DFT results

Compound	Space group	System	Functional	Remark	Result	experiment
rhombohedral Al2Se3	R3	+1.5% equibiaxial strain in (0001)	GLLB-SC	-	effective mass of electrons 0.22 m_e	-
monoclinic Ag2PdSn	Pm	-1% equibiaxial strain in (100)	PBE	-	computed band gap Eg 0.00 eV	-
fluorite-type CoSi2	Fm-3m	-1.5% biaxial strain in the (111) plane, other dimensions held	GFN1-xTB (tight binding)	-	minimum optical phonon frequency ω_min at the Γ point (imaginary modes negative) 336.2 cm-1	-
tetragonal ThTc2Si2	I4/mmm	-1.6% equibiaxial strain in (001)	r2SCAN	-	lattice parameter along the a axis 4.217 Å; cell length c 9.935 Å; ρ 9.098 g cm⁻³; average nearest-neighbor distance 2.587 Å; relative change in the (001) interplanar spacing 2.545 %	-
cubic K6NBr3	Fm-3m	-	PET-MAD-S 1.6 (machine-learned potential)	-	ΔHf -1.03 eV per atom	-
cubic ZrPtSi	F-43m	biaxially strained by -1.5% in the (001) plane, cell otherwise fixed	HSE03	-	computed Eg^dir 2.302 eV	-
Y2Si2O7	P21/m	-	r²SCAN+rVV10	-	B0 118 GPa	Y2Si2O7 (γ, P21/c): bulk modulus 112 GPa (ceramic)
KInP2S7	C2	-0.75% biaxial strain in the (001) plane	LDA	-	computed band gap Eg 1.89 eV	-
LiBiF6	R-3	-	optB88-vdW	-	volume per atom 12.6 Å³/atom	volume 13.55 Å³/atom (diffraction)
BiAsO4	P21/c	-	B3LYP	-	computed Eg^dir 5.238 eV	-
LiMg2Hg	Fm-3m	-	r²SCAN+D3(BJ)	-	B0 51 GPa	-
InGa2PAs2	P3m1	+3% uniaxial strain along [11-20], other dimensions held	PBE	without LO-TO splitting	maximum zone-center phonon frequency (no LO-TO splitting) 305 cm-1	-
tetragonal EuIn2Si2	P4mm	-	PBEsol	-	magnetization M 1.37 μB/atom	-
hexagonal K5AgS3	P-62m	biaxially strained by +3% in the (0001) plane, cell otherwise fixed	PBEsol	doubtful	low-frequency dielectric constant 10.7	-
monoclinic BiNbTe4	P21/m	-	r²SCAN+D3(BJ)	-	ΔHf -0.21 eV per atom	-
tetragonal CoPt2NiAl4	I4mm	-	r2SCAN	-	magnetization M 0.12 μB/atom	-